[r2SCAN meta-GGA] Ca2BCN [Cm]: r2SCAN-calculated ε_inf = 5.83
[r2SCAN meta-GGA] cubic MnOsSi2 [Fm-3m]: crystallographic density D_x = 10.62 g/cm3, signed distance to the hull of all other phases (positive above) = 191 meV per atom, E_coh = 5.40 eV/atom, Fermi-level density of states = 0.55 per eV per atom
[r2SCAN+rVV10] tetragonal Tl2TeI6 [P4/mnc]: volume = 40 Å³ per atom [lab value: Tl2TeI6 (P21/c): volume = 40.12 Å³/atom (diffraction)]
[HSE06 hybrid DFT] LaZnNS [Cmc21]: volume = 18 Å³ per atom
[GGA-PBE] cubic Ni6Ga2B [Fm-3m]: net magnetic moment μ = 0.0 Bohr magnetons per atom
[r2SCAN+U] RbBa2Cr2F11 [I4/mmm]: transport spin polarization for the optimal current direction = 0.0 %, max. AM spin splitting = 0.00 eV, mean altermagnetic spin-splitting energy ⟨ΔE⟩ = 0.000 eV
[r2SCAN meta-GGA] monoclinic BaCaCoN2 [C2/m]: maximum local moment m_max = 1.62 Bohr magnetons, μ_0M_s = 0.00 T, E(lowest non-FM order) − E(FM) = -133 meV per magnetic atom
[r2SCAN meta-GGA] Cs2HgCl4 [Ama2]: volume = 38 Å³ per atom [lab value: Cs2HgCl4 (Pnma): volume = 35.38 Å³/atom (diffraction)]
[r2SCAN+rVV10] orthorhombic NaC9 [Cmmm]: calculated band gap = 0.0 eV
[r2SCAN meta-GGA] V5Si3C [P63/mcm]: E_f = -0.6 eV/atom
[r2SCAN meta-GGA] hexagonal Th7Ru3 [P63mc]: shear elastic modulus = 23 GPa, modulus of elasticity in tension = 64 GPa
[r2SCAN+D4] monoclinic W3Te2S4 [Cm]: crystallographic density D_x = 8.30 g/cm3, signed distance to the hull of all other phases (positive above) = 50 meV per atom
[r2SCAN+rVV10] rhombohedral Bi2Se3: net magnetic moment μ = 0.0 Bohr magnetons per atom
[HSE06 hybrid DFT] orthorhombic BaNb2O6 [Pbam]: net magnetic moment μ = 0.0 Bohr magnetons per atom
[r2SCAN+U] NaCl-type LiBr: E_f = -1.7 eV/atom [lab value: formation enthalpy = -350 kJ/mol (cubic)]
[r2SCAN meta-GGA] orthorhombic TlAgTe [Pnma]: volume = 29 Å³ per atom [lab value: volume = 27.44 Å³/atom (diffraction)]
[r2SCAN meta-GGA] monoclinic Sc3Ta2N6 [C2/m]: shear elastic modulus = 155.5 GPa, modulus of elasticity in tension = 378 GPa
[GGA-PBE] Cs2Pb2O3 [I213]: calculated direct gap E_g^dir = 1.73 eV
[r2SCAN+rVV10] rhombohedral TlLuSe2 [R-3m]: crystallographic density D_x = 8.09 g/cm3, signed distance to the hull of all other phases (positive above) = -74 meV per atom
[r2SCAN meta-GGA] tetragonal MnTcF6 [P42nm]: max. AM spin splitting = 0.17 eV, mean altermagnetic spin-splitting energy ⟨ΔE⟩ = 0.021 eV, altermagnetic (AM) stabilisation energy ΔE = min(E_non-AM) − min(E_AM) = 0.9 meV per magnetic atom
[r2SCAN+U] trigonal Mg5Cr2O7 [P3m1]: calculated band gap = 0.0 eV
[GGA-PBE] cubic Pd3In [Pm-3m]: net magnetic moment μ = 0.0 Bohr magnetons per atom
[PBE0] mixed-valence perovskite CsAuBr3: net magnetic moment μ = 0.0 Bohr magnetons per atom
[G0W0@r2SCAN] zinc-blende BeTe, start: r²SCAN: smallest direct energy gap from single-shot GW with r²SCAN orbitals and eigenvalues = 5.07 eV, energy difference between the lowest direct and fundamental quasiparticle gaps (G₀W₀, r²SCAN starting point) = 1.81 eV [lab value: smallest direct gap = 4.2 eV]
[GGA-PBE] LiLa3As2Te3 [P63/mcm]: E_f = -1.3 eV/atom
[r2SCAN+rVV10] Tl2Hg3S4 [C2]: E_f = -0.2 eV/atom
[r2SCAN+D4] monoclinic AgAlP2Se6 [C2]: net magnetic moment μ = 0.0 Bohr magnetons per atom
[r2SCAN+U] NiMnF5 [Immm]: maximum local moment m_max = 3.27 Bohr magnetons, μ_0M_s = 0.00 T, E(lowest non-FM order) − E(FM) = -9.7 meV per magnetic atom
[r2SCAN meta-GGA] rhombohedral LuIrSe3 [R-3]: net magnetic moment μ = 0.0 Bohr magnetons per atom
[r2SCAN meta-GGA] cubic Mn3Co8Si5 [Pm-3m]: maximum local moment m_max = 3.19 Bohr magnetons, μ_0M_s = 1.15 T, abs(P(E_F)) = 100 %, E(lowest non-FM order) − E(FM) = 123 meV per magnetic atom
[r2SCAN meta-GGA] rhombohedral Sr2Lu4Hg3O11 [R-3m]: net magnetic moment μ = 0.0 Bohr magnetons per atom
[r2SCAN meta-GGA] AlPO4 [I-4]: net magnetic moment μ = 0.0 Bohr magnetons per atom